When tetragonal BiFeO3 is calculated with HSE06, the largest spin moment on one atom is 4.083 μB. When BiFeO3 (R3c) is measured, the ordered moment is 3.9 μB (for Fe, give or take 0.2, including the spin that spreads onto neighbouring oxygen, at 5 K, by inelastic neutron scattering, on a single crystal).
We ran r²SCAN on K3CrO8 [I-42m] and found that its largest spin moment on one atom is 1.309 μB.
When Mg2MnN3 [P-1] (under uniaxial strain of -1% in the [001] direction) is calculated with HSE06, the largest spin moment on one atom is 1.701 μB.
When GdTlSe2 [R-3m] is calculated with HSE06, the largest spin moment on one atom is 6.873 μB.
When Rb2FeF5 [P4/mmm] (under uniaxial strain of +3% in the [001] direction, other dimensions fixed) is calculated with r²SCAN, the largest spin moment on one atom is 4.223 μB, the energy relative to the unstrained cell is 4.316 meV/atom and the uniaxial stress, positive in tension is 2.763 GPa. In the lab, unstrained Rb2FeF5 (Pnma) shows an ordered moment of 3.4 μB (for Fe, extrapolated to low temperature, non-collinear, neutron diffraction).
When LaMnPd [Pnma] is calculated with PBE, the largest spin moment on one atom is 3.810 μB.
We ran PBEsol on NaLi2MoF6 [R-3] (remark: doubtful: two programs disagree under PBEsol) and found that its largest spin moment on one atom is 2.535 μB.
We ran HSE06 on Cd3MnTe4 [R3m] (in the ferromagnetic phase) and found that its largest spin moment on one atom is 4.528 μB.